Computed values

Within DFT (PBEsol), YCrGe3 (space group P63/mmc) (spins alternating (0001) planes) is found to have a magnetic moment of 0.00 μB per atom. Within PBE+D3(BJ), calcium monosilicide (CaSi) (space group Fm-3m) is found to have an average volume per atom of 26.8 Å3/atom. In experiments on CaSi (Cmcm), the volume is 24.22 Å³/atom (diffraction).